Relaxed structures from a DFT study of wurtzite CdSe (P63mc) with Cl on 1.39% of the Se sites (2.4×10²⁰ cm⁻³); periodic array of neutral dopants, at the undoped r2SCAN+rVV10 lattice

They can include metastable forms, forms that only their symmetry keeps from distorting, and reference structures, such as a clean host or a free molecule. Many lattices were held, and may come from another functional.

A doped cell (72 Cd, 1 Cl and 71 Se atoms), relaxed in r2SCAN on the undoped crystal's lattice:
144
Lattice="0 14.9521 0 -12.9489 7.476 0 0 0 21.1292" pbc="T T T"
Cd -6.483 6.235 -0.002
Cd 0 9.958 -0.002
Cd -6.466 13.711 -0.002
Se -4.303 2.526 2.631
Cl 0 2.492 2.649
Se -6.496 6.243 2.645
Se -2.181 6.202 2.631
Se 0 9.943 2.645
Se -8.645 10.002 2.631
Se -4.316 9.968 2.643
Se -10.768 13.678 2.631
Se -6.452 13.719 2.645
Se -2.122 13.7 2.631
Se -8.633 17.444 2.643
Se -10.826 21.176 2.631
Cd -6.483 8.738 3.523
Cd -2.167 8.707 3.523
Cd -4.298 12.46 3.523
Cd -10.782 16.183 3.523
Cd -6.466 16.214 3.523
Cd -8.651 19.936 3.523
Cd -4.356 5.007 3.557
Cd 0 5.13 3.569
Cd -10.664 8.649 3.569
Cd 0 12.414 3.557
Cd -8.593 12.483 3.557
Cd -2.285 16.125 3.569
Se -2.145 1.253 6.172
Se -8.635 4.986 6.166
Se -4.32 4.986 6.186
Se 0 4.969 6.172
Se -10.803 8.729 6.172
Se -6.478 8.723 6.166
Se -2.158 8.719 6.166
Se -8.629 12.462 6.186
Se -4.313 12.462 6.166
Se 0 12.456 6.186
Se -10.791 16.195 6.166
Se -6.471 16.199 6.166
Cd -4.316 9.968 7.049
Cd -8.633 17.444 7.049
Cd 0 2.492 7.082
Cd -6.483 6.235 7.06
Cd -2.164 6.236 7.061
Cd -8.625 9.97 7.061
Cd 0 9.959 7.06
Cd -10.785 13.712 7.061
Cd -6.466 13.711 7.06
Cd -2.16 13.699 7.061
Cd -4.324 17.446 7.061
Cd -10.789 21.175 7.061
Se -4.312 2.49 9.698
Se 0 2.492 9.708
Se -10.791 6.235 9.698
Se -6.474 6.23 9.7
Se -2.154 6.227 9.698
Se -8.637 9.966 9.698
Se -4.316 9.968 9.69
Se 0 9.968 9.7
Se -10.795 13.703 9.698
Se -6.475 13.706 9.7
Se -2.158 13.711 9.698
Se -8.633 17.444 9.69
Cd -2.159 1.246 10.589
Cd -4.315 4.983 10.573
Cd 0 4.985 10.589
Cd -10.79 8.722 10.589
Cd -6.474 8.724 10.572
Cd -2.16 8.722 10.572
Cd -8.634 12.459 10.573
Cd -4.315 12.458 10.572
Cd 0 12.462 10.573
Cd -10.789 16.198 10.572
Cd -6.475 16.2 10.572
Cd -8.634 19.934 10.572
Se -2.155 1.248 13.23
Se -8.636 4.985 13.215
Se -4.314 4.983 13.218
Se 0 4.98 13.23
Se -10.794 8.724 13.23
Se -6.477 8.725 13.215
Se -2.159 8.718 13.215
Se -8.635 12.459 13.218
Se -4.313 12.461 13.215
Se 0 12.463 13.218
Se -10.79 16.194 13.215
Se -6.472 16.201 13.215
Cd -4.316 2.492 14.095
Cd 0 2.492 14.109
Cd -10.791 6.23 14.095
Cd -6.475 6.231 14.077
Cd -2.159 6.23 14.095
Cd -8.632 9.968 14.095
Cd -4.316 9.968 14.081
Cd 0 9.967 14.077
Cd -10.79 13.706 14.095
Cd -6.473 13.707 14.077
Cd -2.158 13.706 14.095
Cd -8.633 17.444 14.081
Se -4.312 2.489 16.743
Se -10.79 6.235 16.743
Se -6.479 6.232 16.725
Se -2.154 6.228 16.743
Se -8.637 9.965 16.743
Se -4.316 9.968 16.728
Se 0 9.963 16.725
Se -10.795 13.704 16.743
Se -6.47 13.708 16.725
Se -2.159 13.711 16.743
Se -8.633 17.444 16.728
Se 0 2.492 16.764
Cd -4.323 4.988 17.585
Cd 0 4.987 17.625
Cd -10.788 8.72 17.625
Cd -6.471 8.722 17.596
Cd -2.16 8.725 17.596
Cd -8.626 12.464 17.585
Cd -4.318 12.457 17.596
Cd 0 12.452 17.585
Cd -10.789 16.201 17.596
Cd -6.478 16.198 17.596
Cd -2.161 16.196 17.625
Cd -8.631 19.933 17.596
Se -8.629 4.981 20.247
Se -4.33 4.992 20.238
Se -6.47 8.72 20.247
Se -2.159 8.727 20.247
Se 0 12.444 20.238
Se -8.619 12.468 20.238
Se -4.32 12.457 20.247
Se -10.79 16.203 20.247
Se -6.479 16.196 20.247
Se 0 5.004 20.295
Se -10.773 8.712 20.295
Se -2.176 16.188 20.295
Cd 0 2.492 20.965
Cd -4.346 2.513 21.108
Cd -2.191 6.245 21.108
Cd -8.603 9.989 21.108
Cd -4.316 9.968 21.124
Cd -10.758 13.721 21.108
Cd -2.155 13.67 21.108
Cd -8.633 17.444 21.124
Cd -10.794 21.146 21.108
